Calculated properties

compound & symmetry & system & functional & calculated lowest direct bandgap [eV] & observed \\
\hline
scheelite-type CaMoO4 & I41/a & +0.5% biaxial strain in the (110) plane & DFT-PBEsol & 3.365 & unstrained CaMoO4 (I41/a): band gap 4.76 eV (single crystal, optical absorption edge) \\
MgCdZn3Se5 & R3m & - & GW (G₀W₀@PBE) & 2.029 & - \\
Pb3CdS2Se2 & R3m & - & HISS & 1.162 & - \\
BaCaPtO3 & C2/m & - & hybrid DFT (HSE06) & 2.173 & - \\
Ga3AlP2Sb2 & P3m1 & on the lattice of Ga3AlP2As2 & hybrid DFT (HSE06) & 0.484 & - \\
Ti2GeO6 & P-31m & on the lattice of Ti2SnO6 & TASK & 2.560 & - \\
Si2Sb2TeSe5 & P1 & at 3 GPa & HSE06+D3(BJ) & 0.661 & - \\
CsPbCl3 & R-3c & - & hybrid DFT (HSE06) & 3.131 & - \\
MgAs2 & I4122 & - & DFT (LDA) & 0.720 & - \\
Cs4AuI2Cl & P2/m & - & HISS & 4.025 & - \\
Zn8S7Se & P3m1 & - & hybrid DFT (HSE06) & 2.797 & - \\
Mg2Zn4Se3Te3 & P3m1 & - & PBE0 & 2.240 & - \\
KCuC2 & P4/mmm & - & rev-vdW-DF2 & 1.837 & - \\
Lu4Cu4O4SSe3 & P4mm & - & DFT-PBEsol & 1.139 & - \\
phenacite-type germanium nitride & - & -3% biaxial strain in the (10-10) plane & evGW0@r2SCAN & 4.429 & - \\
NaBC & P63/mmc & - & DFT (r2SCAN) & 1.340 & - \\
Ba2Lu2O5 & P4/mmm & at 8 GPa & r2SCAN-L & 2.258 & - \\
beryllium telluride & P42/mnm & - & HISS+SOC & 2.863 & BeTe (F-43m): smallest direct gap 4.1 eV (298 K) \\
Sn2S3Se & Ima2 & -2% biaxial strain in the (001) plane & DFT (LDA) & 0.389 & - \\
K4SiGeP4 & I222 & - & DFT (r2SCAN) & 1.742 & - \\
GeSiC2 & P-6m2 & at 4.5 GPa & r2SCANh & 2.300 & - \\
CdGa4Sb4Te & R3m & - & r2SCANh & 0.752 & CdGa4Sb4Te (alloy, F-43m): band gap 0.8 eV (300 K, handbook value) \\
Rb2LiYCl6 & Fm-3m & - & DD-RSH-CAM & 8.471 & - \\
aluminum niobate & P21/c & - & DFT-PBEsol & 1.871 & - \\